DFT results

monoclinic arsenic triselenide [C2/m], -1% strain applied along the [010] axis | r2SCAN+D3(BJ) | calculated bandgap energy 0.79 eV; vs expt.: unstrained As2Se3 (phase not stated): optical gap 1.78 eV (single crystal, 298 K, photon energy where absorption coefficient is 100 cm-1)
rhombohedral AlAs₄In₄P [R3m], -3% strain applied along the [11-20] axis | PBEsol0 | calculated bandgap energy 1.45 eV
orthorhombic As₄B₂GaIn [Amm2], keeping the InGaB₂P₄ lattice | AM05 | calculated bandgap energy 0.00 eV
monoclinic PS₂Sc [C2/c] | PBEsol | calculated bandgap energy 0.00 eV
trigonal Cd₂S₃Se₃Zn₄ [P3m1], +1% (10-10) biaxial strain | DD-RSH-CAM | calculated bandgap energy 2.10 eV
rhombohedral AcKSe₂ [R-3m], -3% (0001) biaxial strain | HSE06 | calculated bandgap energy 3.13 eV
monoclinic KLaO₄RbY [P2/m] | HSE06 | calculated bandgap energy 4.78 eV
hexagonal MoRh₆W [P-6m2] | PBEsol+DMFT | calculated bandgap energy 0.00 eV
orthorhombic AgCu₂PS₄ [Pmn2₁], -0.8% (001) biaxial strain | B3PW91 | calculated bandgap energy 2.79 eV
ScTiAg4Al2 [P4/mmm] | r²SCAN | calculated bandgap energy 0.00 eV
rhombohedral AgIr₃Sr₂ [R-3m] | HISS | calculated bandgap energy 0.00 eV
tetragonal Cd₂CuMgSe₄ [I-42m] | LDA | calculated bandgap energy 0.00 eV
monoclinic AgPt₂Si [C2/m], keeping the RhPt₂Si lattice | r²SCAN | calculated bandgap energy 0.00 eV
trigonal Cl₃CsK₂ [P-3m1], keeping the CsK₂Br₃ lattice | DD-RSH-CAM | calculated bandgap energy 8.45 eV
rhombohedral Ba₂LaO₆Ta [R-3], -3% (0001) biaxial strain | HSE06 | calculated bandgap energy 4.83 eV
α-Sn [Fd-3m], +2.25% shear strain between [110] and [001] | PBEsol | calculated bandgap energy 0.00 eV; vs expt.: unstrained Sn (Fd-3m): band gap 0 eV (at an unstated temperature)
tetragonal AgMgY₂ [P4mm] | vdW-DF | calculated bandgap energy 0.00 eV
orthorhombic PbS₂Sn [Pmmn], keeping the PbSnSe₂ lattice | HSE06 | calculated bandgap energy 0.85 eV; vs expt.: unstrained PbS2Sn (Pnma): optical gap 1.05 eV
Ga4NP2As [I-42m] | HSE06 | calculated bandgap energy 1.52 eV
monoclinic Br₃Cl₃N₂Y₄ [Cm] | HSE06 | calculated bandgap energy 3.06 eV
trigonal AsO₆SnTa [P312] | r²SCAN | calculated bandgap energy 2.01 eV
monoclinic AcCs₂LaSe₄ [P2/m] | DSH | calculated bandgap energy 3.83 eV
tetragonal CuFeSb [P4/nmm] | HISS | calculated bandgap energy 0.00 eV
rhombohedral silver aluminum sulfide [R3m] | DD-RSH-CAM | calculated bandgap energy 2.86 eV; vs expt.: AgAlS2 (chalcopyrite, I-42d): band gap 3.13 eV